DFT-r2SCAN gives Hf5Fe (space group C2/m, no. 12) a near-Fermi-level density of states (DOS, window half-width ≈ 0.2 eV) of 0.965 states/eV per atom. DFT-r2SCAN predicts that SrSi4O9 (space group C2) has a heat of formation of -3.07 eV per atom. DFT-HSE06 gives La3Cu3Sb4 (space group I-43d, no. 220) (ε_biax = -1.5% in the (110) plane) a strong-absorption edge at α = 10 × 10⁴ cm⁻¹ of 1.391 eV, an optical reflectance for 589 nm light of 53.50 %, a refractive index at 589 nm of 4.548, an optical constant k at λ = 589 nm of 2.888, a refractive index at 193 nm of 1.241 and an optical constant k at λ = 193 nm of 2.340. SOGGA predicts that TlRuCrO6 (space group P312, no. 149) (remark: doubtful) has a V/N of 11.6 Å³ per atom. vdW-DF3-opt1 gives NbWMn4 (space group P-3m1, no. 164) (ε_biax = +2% in the (0001) plane) (remark: doubtful: the average over energy may be far from the value at the Fermi level itself, and can even change the other way) a near-Fermi-level density of states (DOS, window half-width ≈ 0.4 eV) of 1.438 states/eV per atom. rVV10 gives C5H10N2Te2 (space group C2/c, no. 15) (at a pressure of 6 GPa) an electron band mass of 1.03 m₀. DFT-r2SCAN gives CaAg6Ga2 (space group P4/mmm) (remark: doubtful: the k-mesh, or the interpolation on it, may be too coarse) a near-Fermi-level density of states (DOS, window half-width ≈ 0.2 eV) of 0.277 states/eV per atom. MACE-MPA-0 (machine-learned potential) predicts that Sc2NiCu2 (space group I4/mmm, no. 139) has a heat of formation of -0.34 eV per atom. MACE-MPA-0 (machine-learned potential) predicts that BiTaO4 (space group Pnna) has a V/N of 14.5 Å³ per atom. Experiment gives it a volume of 13.72 Å³/atom (diffraction). DFT-r2SCAN predicts that NaAgSe (space group Cmme, no. 67) (remark: doubtful: it relaxed to a cell whose proportions differ from the given one's by over 8%) has a V/N of 27.2 Å³ per atom. PET-OMAD-S (machine-learned potential) predicts that Cu4AgAl5 (space group P4/mmm, no. 123) (uniaxial [110] strain of -1.2%) has a total energy per atom referenced to zero strain of 0.621 meV atom⁻¹ and a uniaxial stress σ (positive in tension) of -1.031 GPa. PBEsol+DMFT gives MnFe3PdNi3 (space group Imm2, no. 44) a maximum dynamically screened moment of a d shell in the paramagnetic state of 3.266 Bohr magnetons and a largest unscreened (instantaneous) d-shell local moment of 3.496 Bohr magnetons.